DFT results

formula; space group; case; theory; remark; result; experiment
L10 PtZn; -; -; r2SCAN meta-GGA; -; "phonon-limited resistivity at room temperature along the most conductive direction (r2SCAN) 2.46 μΩ-cm; resistivity anisotropy ρ_max/ρ_min (r2SCAN) 1.49; resistivity due to phonon scattering at 77 K, calculated with Ziman's formula 0.60 μΩ-cm; temperature coefficient of the phonon-limited resistivity at room temperature in r2SCAN 0.35 % per K; Drude mean free time of electrons at room temperature from the r2SCAN functional 26.8 fs; unscreened plasma frequency ωp from the r²SCAN functional 7.61 eV"; -
ZrNCl; R-3m; -; HSE06 hybrid DFT; -; calculated min. direct gap 3.19 eV; smallest direct gap = 3.4 eV (at an unstated temperature, by optical absorption)
ZrBeB; P63/mmc; -; linear response in r2SCAN; -; r2SCAN electron-phonon coupling strength 0.44; -
NaB5C; I4/mmm; -; r2SCAN meta-GGA; -; heat of formation -0.18 eV/atom; -
NaTaO3; R3c; -; r2SCAN, of the electrons alone, at long wavelengths; -; "n 2.146; n_max − n_min 0.006"; -
Mg3Rh4As; Im-3m; -; r2SCAN meta-GGA; -; heat of formation -0.59 eV/atom; -
ordered Na0.5Li0.5WNF4; C2; -; HSE06 hybrid DFT; -; calculated energy gap 4.30 eV; -
scheelite-type BaWO4; -; -; r2SCAN meta-GGA; -; "calculated density 6.33 g/cm^3; formation energy with respect to competing phases -91 meV/atom; cohesive energy per atom 6.44 eV/atom"; density = 6.4 g/cm³ (tetragonal)
LaAsO4; I41/a; -; r2SCAN meta-GGA; without LO-TO splitting; ω_max(Γ) 829 cm^-1; -
SrPb2F6; Immm; -; a fit to the RPA's screening (on r2SCAN's bands); -; inverse range of the dielectric screening 1.31 Å⁻¹; -
LuAlCO; P3m1; -; r2SCAN meta-GGA; -; calculated energy gap 1.56 eV; -
CrOs2Be; Fm-3m; -; r2SCAN meta-GGA; -; heat of formation 0.00 eV/atom; -
Na2VO2(BO3); Pm; -; r2SCAN meta-GGA; -; calculated min. direct gap 1.59 eV; -
LiAs2O3I; P321; -; r2SCAN+rVV10; -; "calculated density 4.23 g/cm^3; formation energy with respect to competing phases 50 meV/atom; cohesive energy per atom 3.84 eV/atom"; -
Ba3GaS4Cl; I4/mcm; -; r2SCAN+rVV10; -; "highest Γ-point phonon frequency without LO–TO splitting 364 cm^-1; frequency of the most intense Raman mode in the 120–400 cm⁻¹ range 363 cm^-1; dS/dΩ of the strongest Raman line within 120–400 cm⁻¹ 185.6 10⁻⁹ per cm and steradian; differential Raman cross-section per unit volume summed over all non-LO lines between 120 and 400 cm⁻¹ 449.2 10⁻⁹ per cm and steradian; area of the dominant Raman band in the 120–400 cm⁻¹ window normalised to the whole-spectrum area 36 %"; -
FeIr3; Cmmm; -; r2SCAN meta-GGA; -; "largest atom-resolved magnetic moment 3.26 μ_B; net magnetization 0.00 T; absolute value of the spin polarization at EF 0.0 %; lowest energy among non-FM spin configurations, referenced to FM -134 meV per magnetic atom"; -
Pb3MgNb2O9; P-3m1; gap: HSE06, wavelength: 589, thickness: 500; HSE06, changed by as much as spin-orbit coupling changes PBE's; -; calculated band gap with SOC 3.33 eV; Pb3MgNb2O9 (alloy, Pm-3m): band gap = 3.41 eV (spectroscopic ellipsometry)
Mg6RhCd2; P-62m; -; DFT (PBEsol); -; "ρel-ph (T = 300 K, lowest-resistivity direction) 9.14 μΩ-cm; resistivity anisotropy ρ_max/ρ_min 1.42; resistivity due to phonon scattering at 77 K, calculated with Ziman's formula 1.83 μΩ-cm; phonon-limited (1/ρ)(dρ/dT) at room temperature 0.36 % per K; electron momentum relaxation time at room temperature (Drude model) 14.5 fs; Drude plasma frequency ωp from PBEsol 5.76 eV"; -
LiCaLaSe3; Imm2; -; HSE06 hybrid DFT; -; calculated min. direct gap 3.01 eV; -
CaZnOSe; P63mc; -; r2SCAN with independent particles and HSE06's gap, at long wavelengths; -; "zero-frequency birefringence at the independent-particle level 0.120; zero-frequency IPA refractive index n(0) 2.19"; -
Ba2TiWS6; P-3m1; -; HSE06 hybrid DFT; -; calculated energy gap 0.00 eV; -
Hf3CTe; Cmcm; -; r2SCAN meta-GGA; -; heat of formation -0.76 eV/atom; -
TiTc3; P4/mmm; -; PBEsol with the coupling to phonons; -; linear specific heat coefficient 12.90 mJ/(mol K²); -
ordered Rb0.5Na0.5F; R-3m; -; r2SCAN+rVV10; -; heat of formation -2.88 eV/atom; -
Sr3Ag2; R-3; -; r2SCAN+rVV10; -; mean atomic volume 34.9 Å³/atom; volume = 35.54 Å³/atom (diffraction)
SrPt2Sn2; C2/m; -; r2SCAN meta-GGA; -; "calculated density 9.90 g/cm^3; formation energy with respect to competing phases 57 meV/atom; cohesive energy per atom 4.74 eV/atom; density of states at the Fermi level 0.42 per eV per atom"; -
NaTlSb2S4; C2; -; HSE06 hybrid DFT; -; calculated min. direct gap 1.08 eV; -
Ca2WH7; C2/m; -; r2SCAN meta-GGA; -; mean atomic volume 11.1 Å³/atom; -
C2N4S2; C2/m; -; HSE06+D3; -; net magnetic moment μ 0.00 μB/atom; -
ordered Hf0.5Ti0.5B2; P6/mmm; -; r2SCAN meta-GGA; -; mean atomic volume 9.2 Å³/atom; -
ScTiAl6; Fm-3m; -; r2SCAN meta-GGA; -; mean atomic volume 16.2 Å³/atom; -
Sr2SnB6S12; Cc; -; GLLB-SC; -; calculated ΔEg (smallest vertical gap minus band gap, GLLB-SC) 0.00 eV; -